DFT results

According to DFT-r2SCAN, TiAgCo2 (P4/mmm) (remark: doubtful) has a DOS within ~0.2 eV of E_F of 0.386 states/eV per atom, a ⟨v_F⟩ of 3.303 10⁵ m/s, a spin polarisation of the electronic states near the Fermi level of -57.62 %, a shear modulus (VRH average) of 91.20 GPa, a Young's modulus E in the Hill approximation of 229.0 GPa and an elastic stiffness coefficient c11 of 260.1 GPa.
According to DFT-r2SCAN, Zr₄NbN₅ (R-3m, no. 166) has a theoretical density of 7.439 g/cc, a mean distance to the closest neighbouring atom of 2.269 Å, a cell length a of 3.222 Å, a c of 39.32 Å and a Nb-site bond length averaged over the 6 nearest neighbours of 2.245 Å.
According to DFT-r2SCAN, MnCo₃Ga₄ (P4/mmm, no. 123) (remark: doubtful: it includes the strain energy of another functional's geometry) has a ΔH_f of -0.18 eV/atom.
At the PET-OMat-S (machine-learned potential) level, ReCr₈ (I4/mmm, no. 139) shows a volume per atom of 12.0 Å³/atom.
According to DFT-PBEsol, Ca₂Co₂Cu (Immm, no. 71) (parallel spins) has a cell length a of 4.277 Å, a unit-cell parameter b of 4.684 Å, a c of 8.841 Å, a theoretical density of 4.905 g/cc and a mean distance to the closest neighbouring atom of 2.575 Å.
At the DFT-PBEsol level, AuCd2 (Immm) shows a theoretical density of 12.20 g/cc, a mean distance to the closest neighbouring atom of 2.910 Å, a cell length a of 3.567 Å, a unit-cell parameter b of 3.630 Å, a c of 8.867 Å and a Cd-site bond length averaged over the 12 nearest neighbours of 3.052 Å.
At the DFT-r2SCAN level, delta-WC (-1.5% [11-20] uniaxial strain) shows a volume per atom of 10.3 Å³/atom. Experiment gives unstrained WC (P-6m2) a volume of 10.38 Å³/atom (diffraction).
According to DFT (LDA), ordered Nb₀.₈Ta₀.₂C (I4/m, no. 87) (remark: doubtful: it includes the strain energy of another functional's geometry) has a ΔH_f of -0.63 eV/atom.
At the DFT-r2SCAN level, K₂CuAuI₆ (I4/mmm, no. 139) (remark: doubtful: two programs disagree under PBEsol) shows a calculated energy band gap of 0.67 eV.
At the DFT-r2SCAN level, chalcopyrite CuAlS₂ (biaxially strained by -1% in the (110) plane) shows an optical transition energy (median) of 6.874 eV, a total energy per atom referenced to zero strain of 2.013 meV/atom and an average in-plane stress (tensile positive) of -1.638 GPa.
At the SCAN level, BaAg2SiSe2Te2 (Fmm2) (remark: doubtful: it includes the strain energy of another functional's geometry) shows a ΔH_f of -0.72 eV/atom.
At the EAM (force field) level, Co₃Pd (Imm2, no. 44) shows a shear modulus (VRH average) of 56.33 GPa, a Young's modulus E in the Hill approximation of 152.9 GPa, a Poisson's ratio (Hill) of 0.357, an aggregate compressional wave velocity V_P of 5.120 km s⁻¹, a v_t (polycrystal) of 2.416 km s⁻¹ and an elastic-constant Debye temperature T_D of 351.8 K.
According to HISS, MnFe₃B₄ (Pmm2, no. 25) has a magnetic moment of 1.23 μB per atom.
According to DFT-HSE06, Na₂ZnBr₂I₂ (P1, no. 1) has a compression modulus of 7 GPa.
According to MACE-MPA-0 (machine-learned potential), LuNb₂Al₄ (I4/mmm, no. 139) (remark: without LO-TO splitting) has an ω_max(Γ) of 332 cm⁻¹.
At the PET-MAD-S 1.6+D3(BJ) (machine-learned potential) level, ordered Mg₀.₂₅Hg₀.₇₅Se₀.₂₅Te₀.₇₅ (R3m, no. 160) shows a wavenumber of the lowest-lying optical phonon at the Brillouin zone centre (negative if imaginary) of 16.05 cm⁻¹.
According to DFT-r2SCAN, Fe₇Al (I4/mmm, no. 139) (biaxially strained by +3.6% in the (001) plane) has a magnetic moment of 2.25 μB per atom.
According to HSEsol, CrB₃ (R-3m, no. 166) has a DOS within ~0.2 eV of E_F of 0.050 states/eV per atom.
According to PET-OMat-S (machine-learned potential), YFeIn (C2/m, no. 12) has a wavenumber of the lowest-lying optical phonon at the Brillouin zone centre (negative if imaginary) of 70.30 cm⁻¹.
According to DFT-r2SCAN, RbCdCO₃H (P-6m2, no. 187) has a theoretical density of 4.265 g/cc, a mean distance to the closest neighbouring atom of 1.701 Å, a cell length a of 5.368 Å, a c of 4.038 Å and a Rb-site bond length averaged over the 6 nearest neighbours of 2.712 Å.
According to r2SCAN+rVV10, HfTe₂ (P6₃/mmc, no. 194) has a DOS within ~0.2 eV of E_F of 0.181 states/eV per atom.
According to DFT-PBEsol, GaSe2 (P1) (+1.6% uniaxial strain along [100]) has a harmonic average of the effective mass of holes over crystal directions of 1.831 m_e, a total energy per atom referenced to zero strain of 1.206 meV/atom and a uniaxial stress (tension positive) of 1.134 GPa.
According to vdW-DF3-opt2, ordered AlAs₀.₇₅Sb₀.₂₅ (I2₁2₁2₁, no. 24) has an average electron effective mass of 0.34 m_e.
At the DFT (LDA) level, C10H14N4O3 (P-1) (at 2 GPa) shows a volume per atom of 7.8 Å³/atom. Experiment gives C10H14N4O3 (P-1) at ambient pressure a volume of 9.83 Å³/atom (298 K, diffraction).